Calculated properties

At the LDA (VWN) level, L12 PdCu3 [Pm-3m] (-1% uniaxial strain along [001]) shows an electronic density of states near the Fermi level (within about 0.2 eV) of 0.390 states/eV per atom and a ⟨vF⟩ of 6.795 10⁵ m/s.
According to EV93, Co3N [P6322] has a magnetic moment of 0.75 μB/atom.
According to HSE06, MgSc5Mn3Ni3 [Imm2] (remark: doubtful) has a mean atomic volume of 17.9 Å3/atom.
At the PBEsol level, Co₂NbV₃ [P4/mmm] shows a magnetic moment of 0.43 μB/atom.
According to PBEsol, YbCsS₂ [P6₃/mmc] (remark: 4f levels left out) has a calculated minimum direct band gap of 2.714 eV.
At the HSE06 level, Zn₄Cd₂STe₂Se₃ [Cm] ((001)-plane biaxial strain: -3%, cell clamped out of plane) shows a calculated minimum direct band gap of 1.933 eV and a direction-averaged in-plane stress σip (positive for tension) of -4.432 GPa.
According to SG4, Be₄Hg₂Se₃Te₃ [P3m1] has a mean atomic volume of 23.0 Å3/atom.
Experiment gives C12H12S4 (P21/c) at ambient pressure a volume of 10.66 Å³/atom (296 K, diffraction). At the rVV10 level, C₁₂H₁₂S₄ [P2₁/c] (at a pressure of 2 GPa) (remark: doubtful: the cell isn't fully relaxed) shows a mean atomic volume of 9.2 Å3/atom.
According to PBEsol, LaPt4Ag [F-43m] has an electronic density of states near the Fermi level (within about 0.2 eV) of 0.712 states/eV per atom, a G_VRH of 70.67 GPa, a polycrystalline Young's modulus (Hill) of 187.6 GPa, an elastic stiffness c11 of 255.7 GPa, an elastic stiffness c12 of 143.7 GPa and an elastic stiffness c44 of 82.54 GPa.
At the r2SCAN+rVV10 level, SnGeSTe [Pm] shows an E_f of -0.25 eV/atom.
At the r2SCAN+rVV10 level, FeIr4Mg3 [P4/mmm] shows a magnetic moment of 0.47 μB/atom.
According to HSE06, Al₂AuS₃I [Cm] has an E_f of -0.84 eV/atom.
According to HSE06+D3, O₂ClF [Cc] (remark: doubtful: two programs disagree under rev-vdW-DF2) has an a of 8.857 angstrom, a b-axis lattice constant of 5.084 angstrom and a c of 6.692 angstrom.
At the r²SCAN level, Ni2CuIn2 [P3m1] shows a bulk modulus K of 120 GPa.
According to HSE06, InCu₃Au₄ [I4/mmm] has an electronic density of states near the Fermi level (within about 0.2 eV) of 0.240 states/eV per atom.
According to LDA, BiInNa₂Br₆ [R3] has a mean atomic volume of 30.2 Å3/atom.
At the RPA@r2SCAN level, AlNiPtRu [F4̄3m] (remark: doubtful: it includes the strain energy of another functional's geometry) shows an E_f of -0.19 eV/atom.
According to rev-vdW-DF2, CuCd2Sn3O6 [P4mm] has an electronic density of states near the Fermi level (within about 0.4 eV) of 0.152 states/eV per atom.
According to r²SCAN, Ta3CoBi [P21/m] (on the lattice of Zr3CoBi) has an electronic density of states near the Fermi level (within about 0.2 eV) of 0.696 states/eV per atom.
According to rVV10, C₂₀H₁₆Br₂ [P1̄] (biaxial ε∥ = +1.5%, (001) plane) (remark: doubtful) has an average electron effective mass of 1.69 m_0.
According to PET-MAD-S 1.6 (machine-learned potential), Sn₄C₂AsSe [P6̄m2] has a lowest q = 0 optical phonon frequency ν_opt (minus sign if imaginary) of 47.60 cm^-1.
At the PBEsol level, MnPt3Ni12 [P4/mmm] shows an E_f of -0.06 eV/atom.
At the PET-MAD-S 1.6 (machine-learned potential) level, Sn₃Te₄ [R3̄m] (remark: doubtful: it includes the strain energy of another functional's geometry) shows an E_f of -0.21 eV/atom.
According to PET-OMat-S (machine-learned potential), Ni₄CrY [F4̄3m] has a bulk modulus K of 138 GPa.